Computed values

| Compound | Space group | Method | Cell volume per atom [Å³ per atom] | experimental value |
|---|---|---|---|---|
| Y2PtTe2 | R-3m | r²SCAN+rVV10 | 31 | - |
| ZnLiB3C3 | C2/m | DFT (r2SCAN) | 9 | - |
| Bi5La3Li | P6_3/mcm | DFT (PBEsol) | 29 | - |
| TiHfNBr2 | P3m1 | DFT (r2SCAN) | 19 | - |
| Mn2Li5O2F5 | I4/mmm | r²SCAN+U | 9 | - |
| GaAc3O6 | P2_1/c | DFT (r2SCAN) | 16 | - |
| Sn3PtSiO4 | R3m | r²SCAN+rVV10 | 15 | - |
| Sn3WO6 | R3 | DFT (PBE) | 18 | - |
| CaHgOBr2 | P21/m | DFT (r2SCAN) | 25 | - |
| CaS2C2N2 | Pnnm | DFT (r2SCAN) | 20 | CaS2C2N2 (C2/c): volume 17.37 Å³/atom (diffraction) |
| Sc2ZnSe4 | Pnma | DFT (r2SCAN) | 24 | - |
| CdAu2RbCs | Imm2 | DFT (PBE) | 34 | - |
| ferroelectric KH2AsO4 | - | r²SCAN+rVV10 | 13 | - |
| LiB5CH5 | P-1 | DFT (r2SCAN) | 10 | - |
| KIO3 | Pc | DFT (r2SCAN) | 18 | KIO3 (P1): volume 17.76 Å³/atom (diffraction) |
| Na2CO3 | C2/c | DFT (r2SCAN) | 11 | Na2CO3 (C2/m): volume 11.52 Å³/atom (diffraction) |
| Zn4P2Se | P42/nmc | DFT (r2SCAN) | 19 | - |
| CaNiAsH2 | Immm | DFT (r2SCAN) | 12 | - |
| AgCs3Ge4 | P-4m2 | DFT (r2SCAN) | 38 | - |
| Rh2RaSi2 | I4/mmm | DFT (r2SCAN) | 22 | - |
| Li2ZnO2 | P-4m2 | r²SCAN+D4 | 9 | - |
| Cl2O | I4_1/amd | vdW-DF3-opt2 | 20 | - |
| NiLaSi | I4_1md | DFT (r2SCAN) | 20 | - |
| AlTi3N | Pm-3m | r²SCAN+rVV10 | 14 | - |